First-principles data

GFN1-xTB (tight binding) gives zinc-blende gallium nitride a cell volume per atom of 12.9 Å³ per atom. Experiment gives GaN (P63mc) a volume of 11.52 Å³/atom (diffraction).

DFT-PBEsol gives ZrNbSe2Te2 (P2/m) a cell volume per atom of 24.8 Å³ per atom.

DFT-PBE predicts that rock-salt boron phosphide has a formation enthalpy of 0.64 eV/atom. In experiments on BP (F-43m), the formation enthalpy is -115 kJ/mol (give or take 0.024, from β-rhombohedral boron and white phosphorus, at 298 K, by fluorine combustion calorimetry).

DFT-PBE gives Y2Sc3N5 (R-3m) (-4.5% biaxial strain in the (0001) plane) a cell volume per atom of 11.9 Å³ per atom.

DFT (LDA) gives MoNb2W2 (C2/m) (-3% (001) biaxial strain) a unit cell dimension a of 12.67 angstrom, a unit-cell edge length b of 4.353 angstrom, a unit-cell parameter c of 2.858 angstrom, a D_calc of 13.81 g/cc, an avg. NN distance rNN of 2.637 angstrom and a smallest first-neighbour distance of molybdenum of 2.651 angstrom.

DFT-PBE predicts that Hg (C2/m) has a relative energy vs. the P6/mmm polymorph of 2.98 meV per atom.

DFT-PBEsol predicts that LaAlSc2O6 (P-3m1) has a D_calc of 4.507 g/cc, an avg. NN distance rNN of 2.088 angstrom, a unit cell dimension a of 3.487 angstrom, a unit-cell parameter c of 12.31 angstrom and an average of the 6 shortest interatomic distances from the Al site of 2.163 angstrom.

rev-vdW-DF2 gives HfVS4 (P-3m1) (-1.2% biaxial strain in the (0001) plane) a unit cell dimension a of 3.410 angstrom, a unit-cell parameter c of 11.44 angstrom, a D_calc of 5.155 g/cc, an avg. NN distance rNN of 2.449 angstrom, a smallest first-neighbour distance of sulfur of 2.396 angstrom and a longest S–X distance (X = first-shell neighbor) of 2.502 angstrom.

DFT-PBEsol predicts that Mg4GeSiO8 (P3m1) (+0.8% uniaxial strain along [0001]) has an avg. transverse strain εT of -0.196 %.

RPBE gives hcp Ru (P63/mmc) (+1.12% shear strain between [0001] and [1-100]) a density of states within about 0.2 eV of the Fermi energy of 0.844 states/eV per atom, an average electron speed at the Fermi level of 6.591 10⁵ m/s, a total energy per atom referenced to zero strain of 0.960 meV per atom and a σ_shear of 1.978 GPa.

DFT (LDA) predicts that N2NbTa (C2/m) has a density of states within about 0.2 eV of the Fermi energy of 0.361 states/eV per atom.

PBE+D3(BJ) gives NbSe4W (P-6m2) a D_calc of 8.036 g/cc, an avg. NN distance rNN of 2.562 angstrom, a unit cell dimension a of 3.345 angstrom, a unit-cell parameter c of 12.64 angstrom and an average of the 6 shortest interatomic distances from the Nb site of 2.577 angstrom.